DFT results

When Y₃S₄ (Cmmm) is calculated with r2SCAN, the real part of the dielectric constant at a wavelength of 633 nm is 3.0 and the Im(ε) at 633 nm is 0.69. We ran r2SCAN+rVV10 on C8H2Cl5N (P21/m) and found that its mean atomic volume is 15.6 A^3/atom. In the lab, it shows a volume of 16.51 Å³/atom (299 K, diffraction). We ran r2SCAN+U+rVV10 on V(CO₃)₂ (P1̄) and found that its net magnetic moment μ is 0.00 μB/atom. We ran r2SCAN+rVV10 on GeNb3Te6 (Pnma) and found that its nearest-neighbour bond length d(Ge–Nb) is 2.75 Å, its nearest-neighbour bond length d(Nb–Te) is 2.76 Å and its nearest-neighbour bond length d(Ge–Te) is 2.77 Å.